Computed values

Compound	Symmetry	System	Theory	Remark	Result	observed
Mn-Pd compound MnPd	P4/mmm	under 12 GPa	PBEsol+SOC	not the ground state	largest on-site spin moment 3.730 Bohr magnetons; maximum magnitude of the site-projected orbital moment 0.028 Bohr magnetons	MnPd (CuAuI type, P4/mmm) at ambient pressure: ordered moment = 4.4 μB (for Mn, 298 K, neutron diffraction)
VSe (vanadium selenide)	Cmcm	-	PBEsol	-	largest on-site spin moment 2.079 Bohr magnetons	-
NiNb2O6 (nickel niobium oxide)	Cmmm	-	r²SCAN	not the ground state	largest on-site spin moment 1.655 Bohr magnetons	-
pyrochlore Lu2O7V2	-	magnetic ordering: ferromagnetic	HSE06	-	largest on-site spin moment 1.002 Bohr magnetons	Lu2O7V2 (Fd-3m): ordered moment = 0.95 μB (powder, for V, 5 K, SQUID saturation moment per V)
RbLaNiO3	C2/m	-	r²SCAN	-	largest on-site spin moment 0.020 Bohr magnetons	-
RbCuCoTe2 (rubidium copper cobalt telluride)	I-4m2	-	HSE06	-	largest on-site spin moment 2.511 Bohr magnetons	-
ZrFeS2 (zirconium iron sulfide)	Pmma	-	HSE06	not the ground state	largest on-site spin moment 3.134 Bohr magnetons	-
BiFeO6SnSr	R3	lattice parameters set to SrBiFeTiO6 values	TASK	-	largest on-site spin moment 4.238 Bohr magnetons	-
Sr3NiNb2O9 (strontium nickel niobium oxide)	P-3m1	-	PBEsol	-	largest on-site spin moment 1.548 Bohr magnetons	-
VSe5 (vanadium selenide)	Cmcm	ferromagnetic (001) planes stacked antiferromagnetically	rev-vdW-DF2	-	largest on-site spin moment 1.068 Bohr magnetons; total energy referenced to the ferromagnetically initialised calculation -1.23 meV per V atom	-
CaCr2S4	P2/m	spins up-up-down	LDA+U	-	largest on-site spin moment 2.870 Bohr magnetons; relative energy (ferromagnetic start = 0) -0.334 meV per Cr atom	-
MnFe2MgN (manganese iron magnesium nitride)	P4/mmm	(001) plane strained biaxially by +2%	sX-LDA	-	largest on-site spin moment 3.901 Bohr magnetons	-
WMn3Te8 (tungsten manganese telluride)	R-3m	-	N12-SX	-	largest on-site spin moment 3.303 Bohr magnetons	-
C4H24Cl2N8NiO8Se4	P-1	lattice parameters set to C4H24Cl2N8NiO8S4 values	MGGAC	-	largest on-site spin moment 1.649 Bohr magnetons	-
Ho2CN2O2	P-3m1	-	HSE06	-	largest on-site spin moment 3.947 Bohr magnetons	-
FSSm	P4/nmm	under 16 GPa	HSEsol	-	largest on-site spin moment 4.923 Bohr magnetons	-
C4H12Br4FeAs	F-43m	shear strain of +3% between the [001] and [110] directions	LDA	-	largest on-site spin moment 3.771 Bohr magnetons	-
CrBr2 (chromium bromide)	C2/m	-	HSE06	-	largest on-site spin moment 3.722 Bohr magnetons	-
CsVAs2O7	C2	+4.5% biaxial strain in the (010) plane	WC	-	largest on-site spin moment 1.748 Bohr magnetons	-
ClNdO4Sb2	P4/mmm	-	sX-LDA	-	largest on-site spin moment 2.681 Bohr magnetons	-
Li2PbMnCl6 (lithium lead manganese chloride)	P-1	120° spiral magnetic order	PBEsol+U	-	largest on-site spin moment 4.444 Bohr magnetons; relative total energy (ferromagnetic start = 0) -1.219 meV per Mn atom	-
CmO2	Fm-3m	-	PBEsol	-	largest on-site spin moment 6.041 Bohr magnetons	-
GdBi2O4Cl	P4/mmm	-	LDA (VWN)	-	largest on-site spin moment 6.899 Bohr magnetons	-
Ti-Fe-Ni-Al compound TiFeNiAl	F-43m	-	mBEEF	doubtful	largest on-site spin moment 1.112 Bohr magnetons	-